DFT results

Task: estimate the LDA result for ZrSnO4 in Cmmm (at 4 GPa).
Answer: calculated VBM–CBM gap 2.2 eV

Task: estimate the HISS result for orthorhombic CuGaSTe in I2_12_12_1.
Answer: calculated VBM–CBM gap 1.9 eV

Q: What does DSH give for monoclinic CdInGaSe2Te2 in C2 (under uniaxial strain of +2.4% in the [001] direction, other dimensions fixed)?
A: The calculated VBM–CBM gap is 2.0 eV.

Q: What does AM05 give for monoclinic MgCd3SeTe3 in Cm?
A: The calculated VBM–CBM gap is 0.8 eV.

Task: estimate the evGW@r²SCAN result for monoclinic Mg2SiGeO6 in C2/m.
Answer: calculated VBM–CBM gap 7.2 eV

Task: estimate the optB88-vdW result for hexagonal BaAg2Sn3 in P6/mmm.
Answer: calculated VBM–CBM gap 0.0 eV

Task: estimate the HISS result for monoclinic Hf2AsTe2 in C2/m.
Answer: calculated VBM–CBM gap 0.0 eV

Q: What does HISS give for orthorhombic Ta2S5 in Cmmm?
A: The calculated VBM–CBM gap is 0.0 eV.

Task: estimate the GW (G₀W₀@HSE06) result for trigonal BaPtWO6 in P312.
Answer: calculated VBM–CBM gap 3.9 eV

Q: What does HSE06 give for tetragonal Sr4SbTe2Cl in I4/mmm (under biaxial strain of +2.4% in the (100) plane, other dimensions fixed)?
A: The calculated VBM–CBM gap is 1.9 eV.

Q: What does GW (G₀W₀@HSE06) give for trigonal Cd3Zn5O8 in P3m1?
A: The calculated VBM–CBM gap is 1.5 eV.

Q: What does WC give for NaCa2SbO in P4/mmm (on the lattice of NaCa2AsO)?
A: The calculated VBM–CBM gap is 0.4 eV.

Q: What does HSEsol give for monoclinic Tl3TeBr in C2/m (biaxially strained by -1.5% in the (100) plane)?
A: The calculated VBM–CBM gap is 0.9 eV.

Task: estimate the LDA result for cubic Ba2SrSO6 in Fm-3m (3 GPa).
Answer: calculated VBM–CBM gap 3.9 eV

Task: estimate the LDA result for CrB-type vanadium monoboride (biaxially strained by -1.2% in the (100) plane).
Answer: calculated VBM–CBM gap 0.0 eV
Experimentally, unstrained VB (Cmcm) has a band gap of 0 eV (metallic, no gap).

Task: estimate the rVV10 result for monoclinic Zn2SeCl2 in C2/m (remark: doubtful: it relaxed to a cell whose proportions differ from the given one's by over 8%).
Answer: calculated VBM–CBM gap 0.4 eV

Q: What does r²SCAN+D3(BJ) give for MgYZnGa in F-43m?
A: The calculated VBM–CBM gap is 0.0 eV.

Task: estimate the DD-PBE0 result for tetragonal digallium pentatelluride in I4/m (biaxially strained by +1.2% in the (001) plane).
Answer: calculated VBM–CBM gap 1.4 eV
Experimentally, Ga2Te5 (I4/m) has a smallest direct gap of 1.36 eV (film, optical absorption corrected for scattering).

Task: estimate the PBEsol result for tetragonal Au2AgCu in P4/mmm.
Answer: calculated VBM–CBM gap 0.0 eV

Task: estimate the RS-DDH result for Rb2K2Au4SeS3 in Imm2.
Answer: calculated VBM–CBM gap 3.5 eV

Q: What does r²SCAN give for rhombohedral Fe3Mo3Ge2 in R32?
A: The calculated VBM–CBM gap is 0.0 eV.

Task: estimate the HSE06 result for monoclinic SrCaY2Au4Zn4 in C2/m (biaxially strained by +2.4% in the (001) plane).
Answer: calculated VBM–CBM gap 0.0 eV

Task: estimate the PBEsol result for Sc4NbV3Si4 in I-42m.
Answer: calculated VBM–CBM gap 0.0 eV

Q: What does optB88-vdW give for SrInS2Cl in C2/m (on the lattice of SrBiS2Cl)?
A: The calculated VBM–CBM gap is 1.2 eV.

Q: What does evGW@r²SCAN give for monoclinic AgHg2AlSe3S in Cm?
A: The calculated VBM–CBM gap is 1.0 eV.

Q: What does HISS give for tetragonal Rh2NiCu4 in I4/mmm (lattice fixed to that of Rh2NiZn4)?
A: The calculated VBM–CBM gap is 0.0 eV.

Q: What does DD-r²SCANH give for monoclinic GeZr2O6 in Cm?
A: The calculated VBM–CBM gap is 5.3 eV.

Q: What does HSE06 give for tetragonal Nb3Mo in P4/mmm?
A: The calculated VBM–CBM gap is 0.0 eV.

Task: estimate the PBEsol result for NiRu2Al3 in P-3m1.
Answer: calculated VBM–CBM gap 0.0 eV

Task: estimate the rev-vdW-DF2 result for ZrNbPd2Ga2 in Pm.
Answer: calculated VBM–CBM gap 0.0 eV

Q: What does HSE06 give for tetragonal copper indium sulfide in I-42d (lattice fixed to that of CuInSe2)?
A: The calculated VBM–CBM gap is 0.9 eV.
When unstrained CuInS2 (tetragonal, I-42d) is measured, the band gap is 1.5 eV (direct).

Q: What does HSE06 give for monoclinic Cu2HgSiSeS2Te in Cm?
A: The calculated VBM–CBM gap is 1.2 eV.